Simulation summary

Formula  Symmetry  System  observed  Functional  Remark  Result
Sr4BaS5  I4/mmm  -  -  DFT-HSE06  -  calculated direct gap Eg,dir 3.330 eV; direction-averaged hole mass mh (harmonic mean) 0.544 mₑ; GH 31.86 GPa; aggregate Young's modulus Y (VRH) 78.70 GPa; elastic tensor component C11 89.54 GPa; elastic tensor component C12 39.45 GPa
Th4N4BrCl3  I4mm  -  -  DFT-PBEsol  -  wavenumber of the lowest-lying optical phonon at the Brillouin zone centre (negative if imaginary) 85.75 cm⁻¹; mean clamped-ion dielectric constant 6.264; direction-averaged n(0) 2.503; refractive index difference ne − no -0.174
VS2  R-3m  -  VS2 (P-3m1): highest zone-centre phonon 390 cm⁻¹ (powder, 5 K, far-infrared absorption in a CsI pellet)  rVV10  without LO-TO splitting  highest Γ-point phonon frequency 402 cm⁻¹
Pt6CuSb  Fm-3m  -  -  SG4  without LO-TO splitting  highest Γ-point phonon frequency 203 cm⁻¹
BaTa2O6  P-31m  -  -  DFT (LDA)  -  incompressibility 103 GPa
AgSnF6  P-1  -1.5% isotropic strain within the (001) plane  -  PET-OMAD-S (machine-learned potential)  without LO-TO splitting  highest Γ-point phonon frequency 579 cm⁻¹
Ni5Pb  Cmmm  at the lattice parameters of Ni5Ge  -  DFT-r2SCAN  -  N(E) within ~0.2 eV of EF 1.198 states/eV per atom
wurtzite InP  P63mc  -1.6% uniaxial strain along [11-20]  unstrained InP (F-43m): volume 25.03 Å³/atom (diffraction)  MACE-MPA-0 (machine-learned potential)  -  cell volume per atom 26.5 Å³ per atom
Cd2AsI  I-42d  -  -  CAM-B3LYP  -  wavenumber of the lowest-lying optical phonon at the Brillouin zone centre (negative if imaginary) 28.32 cm⁻¹
Sn3MgO4  Amm2  +1.5% shear strain between [010] and [100]  -  rVV10  -  E_strain 1.015 meV/atom; τ 1.171 GPa
Ta2ZrSi6  C222  -  -  DFT-PBEsol  -  ΘD (elastic) 569.6 K
MgY2Te4  R-3m  -  -  PET-MAD-S 1.6+D3(BJ) (machine-learned potential)  -  elastic tensor component C44 11.57 GPa; Poisson's ratio from the Hill-averaged bulk and shear moduli 0.246
GaAl2P2Sb  I-4m2  uniaxial strain ε = -1.2% along [001]  -  DFT-r2SCAN  -  average transverse strain 0.386 %
RhMn  Pm-3m  on the lattice of RhGa  unstrained RhMn (tetragonal CuAu (L1_0) type, P4/mmm): ordered moment 2.3 μB (for Mn, 77 K, neutron diffraction)  DFT (LDA)  -  N(E) within ~0.2 eV of EF 0.817 states/eV per atom; ⟨vF⟩ 4.046 10⁵ m/s; spin polarisation in the vicinity of the Fermi level 71.42 %; maximum site-projected spin moment 3.285 Bohr magnetons
CdZn2Ga  P4/mmm  -  -  r2SCAN+SOC  -  N(E) within ~0.2 eV of EF 0.238 states/eV per atom
SrCa2TeO6  R-3  -  -  DFT-PBEsol  -  direction-averaged hole mass mh (harmonic mean) 2.616 mₑ; GH 55.06 GPa; aggregate Young's modulus Y (VRH) 140.6 GPa; elastic tensor component C11 199.3 GPa; elastic tensor component C12 81.96 GPa
AuBO2  C2/m  at the lattice parameters of AgBO2  -  DFT-HSE06  -  wavenumber of the lowest-lying optical phonon at the Brillouin zone centre (negative if imaginary) 87.42 cm⁻¹
In4NP2Sb  P3m1  -  -  DFT (LDA)  -  formation energy from the elements 0.02 eV per atom
Na2NiZnO4  P2/m  -  -  vdW-DF-C09  doubtful: it includes the strain energy of another functional's geometry  formation energy from the elements -1.47 eV per atom
HfCr2N  P4/nmm  -  -  DFT-r2SCAN  without LO-TO splitting  highest Γ-point phonon frequency 576 cm⁻¹
BaZrO3  R-3c  -  BaZrO3 (Pm-3m): volume 14.73 Å³/atom (diffraction)  DFT-HSE06  doubtful  cell volume per atom 14.7 Å³ per atom
Heusler MgPd2In  -  -  -  rVV10  -  cell volume per atom 17.4 Å³ per atom
NbVRuC  P-6m2  -  -  DFT-PBEsol  -  room-temperature resistivity 46.1 uOhm cm
CaRuCoAs2  I-4m2  -  -  BEEF-vdW  -  formation energy from the elements -0.55 eV per atom
AlB2-type ZrB2  P6/mmm  -  volume 10.18 Å³/atom (diffraction)  WC  -  cell volume per atom 10.1 Å³ per atom
SrAgO2  P4/mmm  uniaxial strain ε = +1.6% along [001]  -  DFT-r2SCAN  -  lattice constant a 4.194 Å; unit-cell parameter c 3.413 Å; ρ 6.292 g/cm^3; ⟨dNN⟩ 2.249 Å; smallest first-neighbour distance of strontium 2.704 Å; maximum first-shell bond length around strontium 2.704 Å
CdPb2S3  Immm  -0.8% isotropic strain within the (001) plane  -  DFT-HSE06  -  calculated direct gap Eg,dir 1.771 eV
BaSrAl3GaO8  P3  -  -  DFT-r2SCAN  -  maximum zone-centre phonon frequency ω_max of the modelled cell 922.4 cm⁻¹
Cd2Zn5S7  R3m  -  -  DFT-PBEsol  -  cell volume per atom 20.7 Å³ per atom
TlAgTe  P-6m2  -  -  PET-MAD-S 1.6 (machine-learned potential)  without LO-TO splitting  highest Γ-point phonon frequency 145 cm⁻¹
Ta2WNb3  Amm2  -  -  PET-MAD-S 1.6 (machine-learned potential)  -  incompressibility 132 GPa
AuPS2  Cm  uniaxial strain ε = +1.6% along [001]  -  HSE06+D3  without LO-TO splitting  highest Γ-point phonon frequency 694 cm⁻¹